LDA run on Cs3Cu2I5 [Pnma] (remark: it relaxed far from the starting structure) finished: theoretical min. direct gap = 2.45 eV; vs experiment: optical gap 4.1 eV (300 K, lowest peak of the photoluminescence excitation spectrum)
r2SCANh run on cubic Rb2SnBr6, based on the r²SCAN-rVV10 crystal structure finished: theoretical min. direct gap = 2.21 eV
OFR2 run on AlSb finished: theoretical min. direct gap = 1.81 eV; vs experiment: smallest direct gap 2.3 eV (zincblende, 295 K, critical point E0, electroreflectance)
AM05 run on antifluorite Na2Se [Fm-3m] finished: theoretical min. direct gap = 2.08 eV
B3LYP run on Fe2SiO4 olivine finished: theoretical min. direct gap = 3.22 eV
HSE06 run on half-Heusler LiZnN finished: theoretical min. direct gap = 1.88 eV; vs experiment: band gap 1.91 eV (at an unstated temperature)
r2SCANh run on LaSbS2Br2 [P21/c], based on the r²SCAN-rVV10 crystal structure finished: theoretical min. direct gap = 3.07 eV
HISS run on ferberite (FeWO4) [P2/c], geometry optimized at the r²SCAN+U level finished: theoretical min. direct gap = 3.35 eV
PBE+D3 run on La2S3 [Pnma] finished: theoretical min. direct gap = 0.95 eV; vs experiment: La2S3 (γ, Th3P4-defect structure, I-43d): optical gap 2.9 eV
PBE0 run on B4C [Cm], r2SCAN-optimized structure finished: theoretical min. direct gap = 4.86 eV; vs experiment: B4C (R-3m): band gap 2.09 eV (boron carbide, exact stoichiometry not stated; later revised value)
LC-ωPBE run on rutile SnO2, r2SCAN-optimized structure finished: theoretical min. direct gap = 8.45 eV; vs experiment: band gap 3.6 eV (bulk)
LDA run on BaSm2ZnO5 [Pnma] (remark: 4f levels left out) finished: theoretical min. direct gap = 3.01 eV
r2SCAN0 run on orthorhombic Sb2S3 finished: theoretical min. direct gap = 2.84 eV; vs experiment: smallest direct gap 1.72 eV (single crystal, direct, optical absorption)
HSE06+D3 run on CdCl2-type NiCl2 [R-3m] (remark: D3 may have made this false) finished: theoretical min. direct gap = 4.35 eV; vs experiment: band gap 4.7 eV (single crystal, 100 K, photoconductivity)
G0W0 from r2SCAN run on Cs2In2(Te4O10)(TeO3)2 [P-1], on the r2SCAN structure finished: theoretical min. direct gap = 5.26 eV
PBE run on Ag2GeS3 [Cmc21] finished: theoretical min. direct gap = 0.57 eV; vs experiment: smallest direct gap 2.13 eV (powder, UV-vis diffuse reflectance)
r2SCAN0 run on skutterudite CoP3 finished: theoretical min. direct gap = 1.28 eV
G0W0 from r2SCAN, plus r2SCAN's shift by spin-orbit coupling run on BaGa4Se7 [Pc], based on the r²SCAN-rVV10 crystal structure finished: theoretical min. direct gap = 3.00 eV; vs experiment: band gap 2.64 eV
QSGW with the vertex run on Li2MoO3(TeO3) [P21/c], r2SCAN-optimized structure finished: theoretical min. direct gap = 5.86 eV
vdW-DF2 run on tetragonal CsPb2Br5 [I4/mcm] finished: theoretical min. direct gap = 2.96 eV
PBE+D3 run on farringtonite Mg3(PO4)2 [P21/c] finished: theoretical min. direct gap = 5.31 eV
PBE0 run on KInSe2 [C2/c] finished: theoretical min. direct gap = 3.16 eV; vs experiment: KInSe2 (C2/c): band gap 2.71 eV (film, UV/visible spectroscopy)
HSEsol run on Ag2Nb(S2)(P2S6) [Pnma] finished: theoretical min. direct gap = 2.62 eV
B3LYP run on 2H-MoSe2, based on the r²SCAN-rVV10 crystal structure (remark: it relaxed far from the starting structure) finished: theoretical min. direct gap = 2.24 eV; vs experiment: smallest direct gap 1.6 eV (2H)